Calculated properties

Formula & Space group & System & Theory & Volume [Å³ per atom] & measured \\
\hline
ZrTaNb2N4 & P-6m2, no. 187 & - & PET-MAD-S 1.6 (machine-learned potential) & 11.0 & - \\
Mg6S3SeTe2 & Pmm2, no. 25 & - & MACE-MPA-0 (machine-learned potential) & 27.5 & - \\
Al6P5As & P3m1, no. 156 & at 1 GPa & PET-OMAD-S (machine-learned potential) & 20.6 & - \\
elpasolite Cs2NaInCl6 & - & - & LAK & 29.1 & - \\
SbTaAs2Cl2 & P3m1, no. 156 & at 4 GPa & PBE+D3(BJ) & 20.7 & - \\
CdSnF6 & R-3, no. 148 & - & PBE & 16.7 & volume 15.06 Å³/atom (diffraction) \\
Pb3SnZr2O9 & Cmmm, no. 65 & - & MACE-MPA-0 (machine-learned potential) & 14.6 & - \\
6H-ZnS & P63mc & -3% biaxial strain in the (0001) plane & PET-OMat-S (machine-learned potential) & 19.4 & unstrained ZnS (4-layer polytype, P63mc): volume 19.81 Å³/atom (diffraction) \\
CaMnBi2 & I-4m2, no. 119 & +3% uniaxial strain along [100] & PBEsol & 26.3 & unstrained CaMnBi2 (P4/nmm): volume 28.05 Å³/atom (diffraction) \\
Pt6ZnSn & P4/mmm, no. 123 & -1.2% uniaxial strain along [001] & PET-OMat-S (machine-learned potential) & 15.9 & - \\
NaSbTe2 & P3m1 & - & PBEsol & 38.1 & - \\
MoVSn2Se8 & P2/m, no. 10 & - & rev-vdW-DF2 & 23.2 & - \\
InGa2Al2As5 & Cm, no. 8 & - & PET-OMAD-S (machine-learned potential) & 23.8 & - \\
NdCo2Cd10 & Cmcm, no. 63 & - & PBE & 20.9 & - \\
Ba2SrZr3O9 & P-3m1, no. 164 & - & rigid-ion Morse (force field) & 14.6 & - \\
TlPbI3 & Pm-3m, no. 221 & - & MACE-MPA-0+D3(BJ) (machine-learned potential) & 47.7 & TlPbI3 (Cmcm): volume 40.81 Å³/atom (diffraction) \\
TlBiSe2 & R-3m & - & PW91 & 31.1 & - \\
BeCd3Se2Te2 & P3m1 & - & SevenNet-0 (machine-learned potential) & 29.4 & - \\
Li4PtPdF12 & R-3m, no. 166 & - & PET-MAD-S 1.6 (machine-learned potential) & 13.1 & - \\
In5GaAl2N8 & Cm, no. 8 & -3.6% biaxial strain in the (001) plane & CHGNet 0.3.0 (machine-learned potential) & 13.5 & - \\
Ag5NCl2 & R-3m & - & PBE & 20.4 & - \\
NaI & Fm-3m, no. 225 & +0.8% biaxial strain in the (110) plane & LDA & 30.8 & unstrained NaI (Fm-3m): volume 33.90 Å³/atom (diffraction) \\
B1 GaN & - & - & PET-OMAD-S (machine-learned potential) & 9.4 & GaN (P63mc): volume 11.52 Å³/atom (diffraction) \\
TaNb6N7 & R-3m, no. 166 & - & PBE & 10.8 & - \\